Computed values

According to HSE06, WTi$_{2}$P$_{2}$ (P4/mbm) has an E$_{form}$ of -0.96 eV/atom.
According to HSE06, ε-Ag2V4O11 (C2/m) has an a-axis length of 15.61 Å, a cell parameter along the b axis of 3.518 Å, a length of lattice vector c of 9.586 Å and an angle between the a and c axes of the conventional cell of 127.5 degrees. When it is measured, a = 15.48, b = 3.582, c = 9.537 Å (on the paper's own axes).
According to SG4, AlRu$_{2}$W (Fm$\bar{3}$m) has a DOS near E$_{F}$ (about ±0.4 eV) of 1.032 states/eV per atom.
According to r²SCAN, a (11-20) film of AlAg$_{5}$ (parent-cubic {110} orientation, thickness of about 9 Å, with replacement of the outermost silver by gold) (remark: doubtful) has a DOS near E$_{F}$ (about ±0.2 eV) of 0.340 states/eV per atom.
At the rev-vdW-DF2 level, Sn$_{2}$HfS$_{5}$Se (Cm) shows a mean atomic volume of 23.4 Å3/atom.
At the r²SCAN level, Pt$_{4}$Cr (I4/m) shows a S-wave velocity of the polycrystalline material of 1.961 km s⁻¹ and a θ$_{D}$^el of 266.4 K.
At the SevenNet-l3i5 (machine-learned potential) level, a CuAu-type IrNb(101) slab (t$_{film}$ = 4.6 Å) (remark: doubtful: the cells may differ in a second way, such as a distortion that only some of them made, so their differences needn't come from the stated change) shows a surface energy σ of 1.72 J/m^2.
At the BEEF-vdW level, Nb substituting for Cu (site 2 of 2) in Cu3AsSe4 (I-42m) (1 in 15) shows a DOS near E$_{F}$ (about ±0.4 eV) of 0.387 states/eV per atom.
At the optB88-vdW level, Pd6BBi2 (Fm-3m) shows a DOS near E$_{F}$ (about ±0.4 eV) of 0.589 states/eV per atom.
According to r²SCAN, PtCo (P4/nmm) has a mean atomic volume of 13.2 Å3/atom. Experimentally, PtCo (P4/mmm) has a volume of 13.34 Å³/atom (diffraction).
At the LDA level, neutral C$_{i}$ in InZn$_{2}$Y$_{2}$ (P4/mbm) (cell size N$_{atoms}$ = 30) shows a DOS near E$_{F}$ (about ±0.4 eV) of 0.747 states/eV per atom.
At the r2SCAN+SOC level, the (110) surface of Ta5W4Cu (P4/mmm) (6.8 Å film) shows a DOS near E$_{F}$ (about ±0.2 eV) of 0.930 states/eV per atom.
According to SOGGA, a neutral Zn vacancy (next to 2 La, 1 Rh and 9 Zn) in LaRhZn11 (P-1) (26-atom cell, from the pure elements) (remark: doubtful: it includes the strain energy of another functional's geometry) has an E$_{f}$ of 1.30 eV.
According to optB88-vdW, Nb$_{Sc}$ (next to 4 In and 8 Sc) in GaInSc$_{6}$ (P4/mmm) (1 of 24 replaced) has a DOS near E$_{F}$ (about ±0.4 eV) of 1.331 states/eV per atom.
According to r²SCAN, Nb$_{3}$Ta$_{2}$ (Fmmm) has an a-axis length of 4.681 Å, a cell parameter along the b axis of 4.669 Å, a length of lattice vector c of 16.51 Å, a mass density of 11.79 g/cc, a mean nearest-neighbour distance of 2.852 Å and a mean Nb–neighbor distance (8 nearest neighbors) of 2.860 Å.
At the r²SCAN level, neutral v$_{Rb}$ in Pd$_{2}$RbF$_{5}$ (Imma) (32-atom cell, chemical potentials of the pure elements) shows an E$_{f}$ of 4.34 eV.
According to HSE06, a (100) film of Mn$_{5}$Ge (thickness ≈ 7 Å, Cu substituted for the outermost Mn) (remark: doubtful) has a work function Φ of 4.48 eV.
According to TM, In$_{3}$Au$_{4}$Sb (Cm) (remark: doubtful: it includes the strain energy of another functional's geometry) has an E$_{form}$ of -0.13 eV/atom.
According to SevenNet-0 (machine-learned potential), CaTlInPbBr6 (R3) has a θ$_{D}$^el of 97.28 K.
According to HSE06, the (100) surface of Ge2STe (P21/m) (17.3 Å film) (remark: doubtful: the cells may differ in a second way, such as a distortion that only some of them made, so their differences needn't come from the stated change) has a surface energy σ of -0.01 J/m^2.
According to r2SCAN-L, a V$_{2}$TiN(100) slab (P4/nmm) (t$_{film}$ = 9.0 Å) has a DOS near E$_{F}$ (about ±0.2 eV) of 0.917 states/eV per atom.
At the HSE06 level, a neutral Cd-on-Zn antisite (site 2 of 2) in Mg3Cd2Zn2O7 (Cm) (42-atom cell) shows a calculated maximum bandgap in the neighbourhood of the Fermi energy of 2.287 eV and a calculated electronic gap between occupied and empty levels of 2.287 eV.
At the r²SCAN level, neutral Va$_{V}$ in VNbCSn (P$\bar{6}$m2) (cell size N$_{atoms}$ = 32) shows a DOS near E$_{F}$ (about ±0.4 eV) of 0.596 states/eV per atom.
At the LDA level, Ge$_{B}$ (site 2 of 2) in BS$_{2}$ (P2$_{1}$/c) (1 of 8 replaced) (remark: doubtful) shows a total magnetic moment per cell of 0.075 Bohr magnetons and a maximum site-projected spin moment of 0.015 Bohr magnetons.
According to LDA, IrMgP (P2$_{1}$/c) (remark: doubtful: it includes the strain energy of another functional's geometry) has an E$_{form}$ of -0.64 eV/atom.
At the r²SCAN level, AgNO3 (P21212) shows a mean atomic volume of 13.2 Å3/atom. Experimentally, AgNO3 (Pbca) has a volume of 12.97 Å³/atom (diffraction).
According to SCAN, Ag4SiGeTe6 (Cm) (remark: doubtful: it includes the strain energy of another functional's geometry) has a mixing energy relative to Ag$_{2}$SiTe$_{3}$ and Ag$_{2}$GeTe$_{3}$ in the Cmc21 structure of -0.239 meV atom⁻¹.
According to r2SCAN+rVV10, L10 AlTi has a DOS near E$_{F}$ (about ±0.4 eV) of 0.803 states/eV per atom.
According to HSE06, the (110) surface of B2 VRu (Pm-3m) (10.5 Å film) (remark: doubtful: it includes the strain energy of another functional's geometry) has a surface energy σ of 2.37 J/m^2.
According to HSE06, Al$_{Co}$ (6-fold site) in Co$_{7}$Ti$_{4}$Ge$_{6}$ (Im$\bar{3}$m) (1 of 14 replaced) has a substitutional energy of 2.67 eV.
At the LDA level, a Sn$_{4}$AgAuNi$_{2}$(010) slab (C2/m) (t$_{film}$ = 10.2 Å) shows a work function Φ of 4.58 eV.
At the r²SCAN level, Sn$_{As}$ in Ga$_{2}$CuAsSe$_{2}$ (I$\bar{4}$m2) (1 of 9 replaced) shows an a-axis length of 3.981 Å, a ⟨d⟩ from the doped site to its 4 NNs of 2.521 Å and a relative change in volume per atom of 1.161 %.